{"compound": "tetragonal Au6In", "space_group": "P4/mmm, No. 123", "method": "r2SCAN+rVV10", "E_f [eV atom⁻¹]": 0.01}
{"compound": "K2ScRuO6", "space_group": "Fm-3m", "system": "on the lattice of K2LaRuO6", "method": "r²SCAN", "near-Fermi-level density of states (DOS, window half-width ≈ 0.2 eV) [states/eV per atom]": 0.519}
{"compound": "defect stannite ZnIn2Se4", "method": "GGA-PBEsol", "remark": "doubtful", "εs": 11.8}
{"compound": "monoclinic NbWS4", "space_group": "P2/m, No. 10", "method": "GFN1-xTB (tight binding)", "remark": "doubtful: the cell and its end members may not have kept one structure", "energy relative to the composition-weighted average of NbS2 and WS2 in their R-3m forms [meV atom⁻¹]": -35.53}
{"compound": "tetragonal HfRu2Si2", "space_group": "I4/mmm, No. 139", "system": "lattice parameters set to HfNi2Si2 values", "method": "GGA-PBEsol", "electron-phonon resistivity at 300 K [uOhm cm]": 15.0}
{"compound": "Ti3Hf", "space_group": "Amm2", "method": "GGA-PBEsol", "remark": "doubtful: it relaxed to a cell whose proportions differ from the given one's by over 8%", "mean atomic volume [Å^3/atom]": 18.0}
{"compound": "monoclinic MgAgScTe3", "space_group": "Cm, No. 8", "method": "HSE03", "remark": "doubtful", "electron effective mass [mₑ]": 1.28}
{"compound": "orthorhombic SnTe", "space_group": "Cmcm, No. 63", "method": "HISS", "calculated band gap Eg [eV]": 0.00, "experimental value": "SnTe (Fm-3m): band gap = 0.2 eV"}